- β′-AgZn (Pm-3m), +2.25% uniaxial strain along [110]: DFT-PBEsol (remark: doubtful: the k-mesh, or the interpolation on it, may be too coarse) atomic volume 15.2 Å^3/atom [measured: unstrained AgZn (Pm-3m): volume 15.72 Å³/atom (diffraction)]
- KAuSeO6 (P312), at 8 GPa: PBEsol+D3 atomic volume 12.9 Å^3/atom
- Ge2Si3C5 (P3m1), +1.5% biaxial strain in the (0001) plane: HSE06@PBE calculated Eg 2.78 eV
- Cd2Cl6Zn (#12), +1.6% biaxial strain in (010), no Poisson relaxation: DFT (LDA) (remark: doubtful) directionally averaged hole effective mass (harmonic mean) 1.681 mₑ
- Nb2O9Pb3Sn (#6): DFT (r2SCAN) formation energy -2.09 eV atom⁻¹
- NiSi (Fm-3m): DFT-PBE average DOS within approximately ±0.2 eV of the Fermi level 0.589 states/eV per atom, mean carrier speed at the Fermi energy 7.990 10⁵ m/s, relative energy vs. the P213 polymorph 421.4 meV/atom
- C2MoTa (#164): DFT-PBE stiffness matrix element C13 247.6 GPa, stiffness matrix element C33 639.6 GPa, stiffness matrix element C44 217.0 GPa, Poisson's ratio (Hill) 0.252, speed of sound (longitudinal, polycrystalline) 7.164 km/s, transverse elastic wave velocity in the polycrystal 4.126 km/s
- Cd2Mg2Se3Te (#156), +3.6% isotropic strain within the (0001) plane: DFT (r2SCAN) strain energy per atom 17.46 meV/atom, direction-averaged in-plane stress σip (positive for tension) 2.551 GPa